{"compound": "Ca2MnAs2", "space_group": "Cmc21", "method": "r2SCAN", "pressure coefficient of the band gap dE_g/dP [meV/GPa]": -33.8, "computed band-gap deformation potential dE_g/d ln V [eV]": 1.69, "computed aV (lowest direct gap) [eV]": 1.70, "logarithmic volume derivative of the magnetic moment": 0.19, "B [GPa]": 50.1}
{"compound": "Rb₂NaTlF₆", "space_group": "#225", "method": "r2SCAN", "pressure coefficient of the band gap dE_g/dP [meV/GPa]": 53.6, "computed band-gap deformation potential dE_g/d ln V [eV]": -2.27, "computed aV (lowest direct gap) [eV]": -2.27, "B [GPa]": 42.4}
{"compound": "C14H18BrClN2", "space_group": "P-1", "method": "r2SCAN+rVV10", "pressure coefficient of the band gap dE_g/dP [meV/GPa]": -89.8, "computed band-gap deformation potential dE_g/d ln V [eV]": 0.99, "computed aV (lowest direct gap) [eV]": 0.92, "B [GPa]": 11.1}
{"compound": "C14H28CoN2O12", "space_group": "P-1", "method": "r2SCAN+U+rVV10", "pressure coefficient of the band gap dE_g/dP [meV/GPa]": -64.0, "computed band-gap deformation potential dE_g/d ln V [eV]": 0.98, "computed aV (lowest direct gap) [eV]": 0.99, "logarithmic volume derivative of the magnetic moment": -0.01, "B [GPa]": 15.3}
{"compound": "K3Na2SnP3", "space_group": "Cmce", "method": "r2SCAN+rVV10", "pressure coefficient of the band gap dE_g/dP [meV/GPa]": 134, "computed band-gap deformation potential dE_g/d ln V [eV]": -3.47, "computed aV (lowest direct gap) [eV]": -2.85, "B [GPa]": 25.9}
{"compound": "CrSiF₆", "space_group": "#2", "method": "r2SCAN+U", "pressure coefficient of the band gap dE_g/dP [meV/GPa]": -10.6, "computed band-gap deformation potential dE_g/d ln V [eV]": 0.28, "computed aV (lowest direct gap) [eV]": 0.08, "logarithmic volume derivative of the magnetic moment": 0.00, "B [GPa]": 26.3}
{"compound": "Ca₅(BO₃)₃F", "space_group": "#8", "method": "r2SCAN", "pressure coefficient of the band gap dE_g/dP [meV/GPa]": 56.9, "computed band-gap deformation potential dE_g/d ln V [eV]": -5.47, "computed aV (lowest direct gap) [eV]": -5.47, "B [GPa]": 96.0}
{"compound": "Sr₃P₄", "space_group": "#43", "method": "r2SCAN+rVV10", "pressure coefficient of the band gap dE_g/dP [meV/GPa]": -16.3, "computed band-gap deformation potential dE_g/d ln V [eV]": 0.78, "computed aV (lowest direct gap) [eV]": -0.01, "B [GPa]": 47.9}
{"compound": "PbV₆O₁₁", "space_group": "#9", "method": "r2SCAN+U", "pressure coefficient of the band gap dE_g/dP [meV/GPa]": -11.6, "computed band-gap deformation potential dE_g/d ln V [eV]": 1.89, "computed aV (lowest direct gap) [eV]": 1.62, "logarithmic volume derivative of the magnetic moment": 0.26, "B [GPa]": 162}
{"compound": "manganese phosphorus triselenide", "space_group": "#148", "method": "r2SCAN+rVV10", "pressure coefficient of the band gap dE_g/dP [meV/GPa]": -75.8, "computed band-gap deformation potential dE_g/d ln V [eV]": 1.81, "computed aV (lowest direct gap) [eV]": 1.37, "logarithmic volume derivative of the magnetic moment": 0.08, "B [GPa]": 23.9, "experimental value": "bulk modulus = 35 GPa (powder, high-pressure XRD equation of state)"}
{"compound": "Sr₃TaAs₃O", "space_group": "#62", "method": "r2SCAN+rVV10", "pressure coefficient of the band gap dE_g/dP [meV/GPa]": -16.6, "computed band-gap deformation potential dE_g/d ln V [eV]": 0.82, "computed aV (lowest direct gap) [eV]": 0.93, "B [GPa]": 49.1}
{"compound": "MgTiTeO₆", "space_group": "#163", "method": "r2SCAN", "pressure coefficient of the band gap dE_g/dP [meV/GPa]": 5.1, "computed band-gap deformation potential dE_g/d ln V [eV]": -0.62, "computed aV (lowest direct gap) [eV]": -0.76, "B [GPa]": 121}
{"compound": "VOF", "space_group": "P21", "method": "r2SCAN+U", "pressure coefficient of the band gap dE_g/dP [meV/GPa]": -9.5, "computed band-gap deformation potential dE_g/d ln V [eV]": 1.59, "computed aV (lowest direct gap) [eV]": 1.59, "logarithmic volume derivative of the magnetic moment": 0.15, "B [GPa]": 166}
{"compound": "Sn₂TeSe₆", "space_group": "#12", "method": "r2SCAN+rVV10", "pressure coefficient of the band gap dE_g/dP [meV/GPa]": -126, "computed band-gap deformation potential dE_g/d ln V [eV]": 3.03, "computed aV (lowest direct gap) [eV]": 2.03, "B [GPa]": 24.1}
{"compound": "MgRuTaO₆", "space_group": "#102", "method": "r2SCAN", "pressure coefficient of the band gap dE_g/dP [meV/GPa]": -5.8, "computed band-gap deformation potential dE_g/d ln V [eV]": 1.13, "computed aV (lowest direct gap) [eV]": 0.57, "logarithmic volume derivative of the magnetic moment": 0.09, "B [GPa]": 195}
{"compound": "Ba₃VO₅", "space_group": "#140", "method": "r2SCAN+U", "pressure coefficient of the band gap dE_g/dP [meV/GPa]": -4.8, "computed band-gap deformation potential dE_g/d ln V [eV]": 0.37, "computed aV (lowest direct gap) [eV]": 0.48, "logarithmic volume derivative of the magnetic moment": 0.09, "B [GPa]": 76.5}
{"compound": "silver dichromate", "space_group": "#12", "method": "r2SCAN", "pressure coefficient of the band gap dE_g/dP [meV/GPa]": -51.2, "computed band-gap deformation potential dE_g/d ln V [eV]": 2.59, "B [GPa]": 50.7}
{"compound": "C12H8FeN10", "space_group": "C2/m", "method": "r2SCAN+rVV10", "pressure coefficient of the band gap dE_g/dP [meV/GPa]": 31.1, "computed band-gap deformation potential dE_g/d ln V [eV]": -0.59, "computed aV (lowest direct gap) [eV]": -0.76, "B [GPa]": 19.1}
{"compound": "SrSc₂S₄", "space_group": "#63", "method": "r2SCAN", "pressure coefficient of the band gap dE_g/dP [meV/GPa]": -40.5, "computed band-gap deformation potential dE_g/d ln V [eV]": 3.03, "computed aV (lowest direct gap) [eV]": 2.31, "B [GPa]": 74.8}
{"compound": "KCu₃P₃O₈F₆", "space_group": "#15", "method": "r2SCAN", "pressure coefficient of the band gap dE_g/dP [meV/GPa]": 13.7, "computed band-gap deformation potential dE_g/d ln V [eV]": -0.42, "computed aV (lowest direct gap) [eV]": -0.35, "logarithmic volume derivative of the magnetic moment": 0.09, "B [GPa]": 30.8}
{"compound": "C₂H₇CeO₈S", "space_group": "#2", "method": "r2SCAN+rVV10", "pressure coefficient of the band gap dE_g/dP [meV/GPa]": -4.0, "computed band-gap deformation potential dE_g/d ln V [eV]": 0.18, "computed aV (lowest direct gap) [eV]": 0.12, "logarithmic volume derivative of the magnetic moment": 0.02, "B [GPa]": 46.0}
{"compound": "ordered Mg₀.₅Cd₀.₅Te", "space_group": "#31", "method": "r2SCAN+rVV10", "pressure coefficient of the band gap dE_g/dP [meV/GPa]": 89.9, "computed band-gap deformation potential dE_g/d ln V [eV]": -3.62, "computed aV (lowest direct gap) [eV]": -3.62, "B [GPa]": 40.3}
{"compound": "BiMg₂O₂(AsO₄)", "space_group": "#63", "method": "r2SCAN", "pressure coefficient of the band gap dE_g/dP [meV/GPa]": 19.5, "computed band-gap deformation potential dE_g/d ln V [eV]": -1.68, "computed aV (lowest direct gap) [eV]": -1.68, "B [GPa]": 86.5}
{"compound": "YZrO₃", "space_group": "#5", "method": "r2SCAN", "pressure coefficient of the band gap dE_g/dP [meV/GPa]": -10.2, "computed band-gap deformation potential dE_g/d ln V [eV]": 1.72, "B [GPa]": 169}